| crystal | symmetry | system | method | remark | result | lab value |
|---|---|---|---|---|---|---|
| MoO6W | - | sheet | PBE | - | calculated minimum direct band gap 2.005 eV | - |
| AgH2Li | I41/amd | - | LDA | - | ρ 5.669 g/cc; average distance from each atom to its closest neighbor 1.978 Å; unit-cell parameter a 3.946 Å; unit-cell edge length c 8.792 Å; H-site bond distance averaged over the first neighbor shell 1.978 Å | - |
| As2Ga2InP | P3m1 | under uniaxial strain of -3.6% in the [1-100] direction | PBE | - | strain energy 8.990 meV per atom; longitudinal stress in uniaxial tension (+) or compression (−) -3.281 GPa | - |
| ilmenite-type magnesium metagermanate | R-3 | 2.5 GPa | HSE06@PBE | - | calculated band gap Eg 5.99 eV | MgGeO3 (Pbca) at ambient pressure: optical gap = 5.68 eV (polycrystal, 295 K, diffuse reflectance) |
| Li8O6Ti | R-3 | - | PBEsol | doubtful | CBM effective mass 3.88 m0 | - |
| Mg2O3Zn | Immm | under biaxial strain of -2% in the (010) plane | PBE | - | static dielectric constant κ 14.9 | - |
| TaP | P63/mmc | at 2.5 GPa | PBE | without LO-TO splitting | top zone-centre optical mode 421 cm^-1 | TaP (I41md) at ambient pressure: highest zone-centre phonon = 411 cm⁻¹ (single crystal, Raman at room temperature) |
| Ge3N8Si3 | R3 | - | PBE0@PBE | - | calculated minimum direct band gap 5.434 eV | - |
| BaO6SrZr2 | Pmm2 | under uniaxial strain of -3% in the [100] direction | PBEsol | - | longest center-to-vertex distance in the Sr coordination polyhedron 3.264 Å; ⟨ε⊥⟩ 0.877 % | - |
| Ba2O6PbTi | Amm2 | +2.25% [001]/[010] shear strain | MACE-MPA-0 (machine-learned potential) | - | strain energy 0.821 meV per atom; shear component of the stress tensor 0.765 GPa | - |
| rutile TiO2 | P42/mnm | - | r²SCAN | doubtful: it includes the strain energy of another functional's geometry | heat of formation -3.36 eV/atom | formation enthalpy = -944.75 kJ/mol, or -3.2639 eV/atom (rutile, 298.15 K, oxygen combustion calorimetry) |
| Hf2GeSiO8 | I-4m2 | +3% shear strain between [110] and [001] | PET-OMAD-S (machine-learned potential) | - | strain energy 2.988 meV per atom; shear component of the stress tensor 2.860 GPa | - |
| orthorhombic tridymite (silica) | C2221 | +1.6% strain along [100], no Poisson relaxation | PBE | - | lowest zone-center optical phonon frequency (negative if imaginary) 28.88 cm^-1 | - |
| Al2InN6Sc3 | P31m | - | PET-OMat-S (machine-learned potential) | - | heat of formation -1.30 eV/atom | - |
| AsBi5Se4Te5 | P3m1 | - | r²SCAN | doubtful: the gap is so narrow that the bands may be inverted | CBM effective mass 0.36 m0 | - |
| MgZn5O6 | Cm | -2.4% uniaxial strain along [100] | PBE | - | hole effective mass mh* harmonically averaged over directions 0.602 m0; strain energy 2.890 meV per atom; longitudinal stress in uniaxial tension (+) or compression (−) -2.884 GPa | - |
| cubic PbTiO3 | Pm-3m | started as Pm-3m | HSE06 | - | calculated band gap Eg 2.68 eV | - |
| HgS2SeZn2 | Imm2 | - | HSE06@PBE | - | calculated band gap Eg 1.56 eV | - |
| Ge2SSe3 | C2 | - | PET-MAD-S 1.6 (machine-learned potential) | - | Hill shear modulus 14.51 GPa; polycrystalline Young's modulus (Hill) 35.62 GPa; VRH Poisson's ratio 0.227; aggregate compressional wave velocity VP 3.118 km s⁻¹; isotropic aggregate VS 1.852 km s⁻¹; Debye temperature (elastic) 203.3 K | - |
| MgP2S6Sn | - | sheet, under an in-plane biaxial strain of +0.8% | GLLB-SC | - | hole effective mass mh* harmonically averaged over directions 0.928 m0 | - |
| Bi2CdS4 | I-42d | 4 GPa | PBE | - | relative volume change -8.939 % | - |
| Nb4O5S5 | P-1 | - | PBE | - | heat of formation -1.57 eV/atom | - |
| Cu3Au-type Ir3Nb | - | - | PBE | - | lowest zone-center optical phonon frequency (negative if imaginary) 131.4 cm^-1 | - |
| CoNbZr2 | I-42m | - | PBE | - | atomic volume 18.4 Å^3/atom | - |